First-principles data

Within HSE06, TlAlSi2P4 (P-42m) is found to have a computed least direct gap of 1.68 eV.

K₂MgO₂ (Ibam) was studied in r2SCAN, where its computed least direct gap equals 3.76 eV.

NbIO₆ (P2₁) was studied in HSE06, where its computed least direct gap equals 3.05 eV.

SrGeCl₄ (P2/c) was studied in vdW-DF-cx, where its computed least direct gap equals 3.49 eV.

anatase TiO₂ was studied in HSE06, where its computed least direct gap equals 3.99 eV. Experiment gives it a smallest direct gap of 3.98 eV (anatase, experiment quoted from earlier work).

NdTmSiO₅ (C2/c) was studied in r2SCAN (remark: 4f levels left out), where its computed least direct gap equals 5.34 eV.

Within HSE06, SrAgSF (P4/nmm) is found to have a computed least direct gap of 2.32 eV.

Within HSE06, TlAl3P2Se2 (I-4m2) is found to have a computed least direct gap of 2.45 eV.

GaAlTe₅ (I4̄) was studied in HSE06, where its computed least direct gap equals 1.93 eV.

Within HSE06, ZnAu₂I₄ (I4₁/a) is found to have a computed least direct gap of 2.72 eV.

Within r2SCAN, BaGe4O9 (P-6c2) is found to have a computed least direct gap of 3.86 eV.

NaMgScBr6 (C2) was studied in r2SCAN+rVV10, where its computed least direct gap equals 3.64 eV.

Within HSE06, Pb7PtI16 (C2/m) is found to have a computed least direct gap of 1.84 eV.

Within HSE06, LiSbO₃ (Fddd) is found to have a computed least direct gap of 4.64 eV.

Within HSE06, Au₃NbTe₄ (P4̄3m) is found to have a computed least direct gap of 1.76 eV.

Ni₃B₁₂S₈ (R3̄m) was studied in HSE06, where its computed least direct gap equals 1.46 eV.